r2SCAN+SOC gives MoN (molybdenum mononitride) [#194] ([0001]–[11-20] shear strain: +1.5%) a density of states within about 0.2 eV of the Fermi level of 0.361 states/eV per atom, an energy relative to the unstrained cell of 1.621 meV/atom and a shear stress of 3.485 GPa.

In experiments on SrRuO3 (Pnma), the ordered moment is 1.4 μB (for Ru, neutron powder diffraction). DFT (PBEsol) gives SrRuO3 [Imma] a density of states within about 0.2 eV of the Fermi level of 0.493 states/eV per atom, a spin polarisation near the Fermi level of -19.66 % and a largest spin moment on one atom of 1.223 μB.

MS0 gives InTe [Pm-3m] a density of states within about 0.2 eV of the Fermi level of 0.631 states/eV per atom and a mean Fermi velocity of 7.982 10⁵ m/s.

vdW-DF2 gives TiNbRu3Al3 [Pmm2] a density of states within about 0.2 eV of the Fermi level of 0.743 states/eV per atom.

optB88-vdW gives barium lead rhodium germanide (BaPbRhGe2) [#107] a density of states within about 0.2 eV of the Fermi level of 0.409 states/eV per atom.

MGGAC predicts that titanium cadmium phosphide (Ti6Cd2P) [#189] (with the lattice vectors of Ti6Ga2P) has a density of states within about 0.2 eV of the Fermi level of 1.280 states/eV per atom.

DFT-LDA predicts that calcium iron nitride (CaFeN3) [#63] has a density of states within about 0.2 eV of the Fermi level of 0.601 states/eV per atom.

DFT (PBEsol) gives In2BiTe [P4/mmm] (on the lattice of In2BiSe) a density of states within about 0.2 eV of the Fermi level of 0.337 states/eV per atom and a mean Fermi velocity of 10.27 10⁵ m/s.

r2SCAN meta-GGA gives titanium nickel sulfide (Ti3NiS6) [#148] (+3% [1-100] uniaxial strain) a density of states within about 0.2 eV of the Fermi level of 0.349 states/eV per atom, an energy relative to the unstrained cell of 6.402 meV/atom and a uniaxial stress, positive in tension of 4.166 GPa.

optB86b-vdW gives ReNi4 intermetallic [#87] a density of states within about 0.2 eV of the Fermi level of 0.709 states/eV per atom.

r2SCAN meta-GGA predicts that L12 ZrIr3 [Pm-3m] (at 2 GPa) has a density of states within about 0.2 eV of the Fermi level of 0.647 states/eV per atom, a mean Fermi velocity of 5.340 10⁵ m/s, a shear modulus (Hill average) of 169.0 GPa, a Young's modulus (Hill average) of 426.6 GPa, an elastic constant C11 of 452.1 GPa and an elastic constant C12 of 222.8 GPa.

DFT (PBEsol) gives Cu2Ge2SSe3 [Cmmm] (on the lattice of Sn2Ge2SSe3) a density of states within about 0.2 eV of the Fermi level of 0.780 states/eV per atom.